Simulation summary

crystal & space group & system & expt. & method & remark & result \\
\hline
tetragonal Ca2Ru2Al2B & I4/mmm & (001) surface plane & - & DFT (PBEsol) & - & work function 2.83 eV \\
monoclinic MgSnO2(OH)2 & Pm & - & - & r2SCAN+rVV10 & - & heat of formation -1.87 eV/atom \\
rhombohedral Th3Sc3Zr4Pt7Au3Pb7Sn3 & R3m & - & - & HSE06 with spin-orbit coupling & - & calculated band-gap energy 0.45 eV \\
tetragonal Tl2SrTe2 & P4/nmm & - & - & optB86b-vdW & - & magnetization M 0.00 μB per atom \\
rhombohedral Ba2Zn(BO3)2 & R-3m & - & - & r2SCAN meta-GGA & - & donor level depth EC − ED (hydrogenic model) 57.0 meV; donor Bohr radius 9.8 Å; static dielectric constant for point-charge screening 13.1 \\
monoclinic Hf11N15 & C2/m & - & - & r2SCAN meta-GGA & - & heat of formation -1.75 eV/atom \\
rhombohedral Y2SnSb & R-3m & - & - & r2SCAN meta-GGA & - & mean E_vac for a set of vacancies 2.09 eV \\
cubic CuSc3O6 & Ia-3 & - & - & r2SCAN meta-GGA & - & maximum local magnetic moment 1.00 Bohr magnetons; magnetization 0.00 T; energy advantage of parallel spin alignment over the best alternative arrangement -9 meV per magnetic atom \\
orthorhombic CuGeSi3As3 & Pmn21 & - & - & r2SCAN meta-GGA & - & compression modulus 81 GPa \\
orthorhombic PtSb2 (platinum diantimonide) & Pnnm & - & PtSb2 (Pa-3): formation enthalpy -159.6 kJ/mol, or -0.5514 eV/atom (powder, high-temperature direct synthesis calorimetry) & r2SCAN+rVV10 & - & heat of formation -0.51 eV/atom \\
trigonal SrCa2O3 & P-3m1 & - & - & HSE06 with spin-orbit coupling where it matters, over all directions & - & average electron effective mass 0.55 m0 \\
KScHf3CN4 & R3m & - & - & r2SCAN meta-GGA & - & heat of formation -1.57 eV/atom \\
tetragonal SrZn2Ga2N4 & P4/m & - & - & r2SCAN meta-GGA & - & compression modulus 141 GPa \\
triclinic PdV2O6 & P-1 & - & - & r2SCAN+U+rVV10 & - & volume 13.8 Å³ per atom \\
monoclinic Co5Ga4Sb2 & C2/m & - & - & r2SCAN meta-GGA & - & maximum local magnetic moment 0.76 Bohr magnetons; magnetization 0.00 T; magnitude of the spin polarisation of the Fermi-level density of states 0.00 %; energy advantage of parallel spin alignment over the best alternative arrangement -25.1 meV per magnetic atom \\
tetragonal Bi2MgO6 (magnesium bismuthate) & I4/m & - & - & r2SCAN, with faces that a learned potential relaxed and DFT didn't & - & formation energy of a 5 nm nanoparticle from MLIP-relaxed slabs (no DFT relaxation) -1.202 eV/atom \\
monoclinic Rh2Si3Te3 & Pc & (010) surface plane & - & r2SCAN+rVV10 & - & surface energy per unit area 0.95 J/m^2 \\
monoclinic Ag6As4O13F & Cm & (20-1) surface plane & - & r2SCAN meta-GGA & perhaps lowered by a distortion & surface energy per unit area 0.32 J/m^2 \\
PtSbAs & Pnma & (011) surface & - & r2SCAN meta-GGA & - & work function 4.99 eV \\
triclinic Cs3InO3 & P-1 & - & - & HSE06 hybrid DFT & - & calculated minimum direct band gap 3.64 eV; mass density 5.17 g/cm3; signed distance to the hull of all other phases (positive above) 5 meV per atom \\
hexagonal W2Te3Se & P-6m2 & - & - & HSE06 hybrid DFT & - & calculated minimum direct band gap 0.57 eV; calculated band gap with SOC 0.29 eV \\
Rb2PtH4 & P42/mnm & - & - & r2SCAN meta-GGA & - & hole polaron level above the VBM 2.21 eV; self-trapping energy EST of a hole 0.78 eV \\
monoclinic CuZrO3 (copper zirconate) & P21/c & (211) surface plane & - & r2SCAN+U+rVV10 & perhaps lowered by a distortion & surface energy per unit area 1.16 J/m^2 \\
triclinic RbLi11TaSb3S16 & P-1 & - & - & DFT (PBEsol) & - & ⟨γ⟩_Wulff 0.18 J/m^2; Wulff area ratio A_{hkl}/A_total for the dominant form 60 %; equilibrium crystal shape (ECS) flatness 3.03; equilibrium crystal shape (ECS) elongation 1.07; formation energy of a 5 nm nanoparticle -0.874 eV/atom \\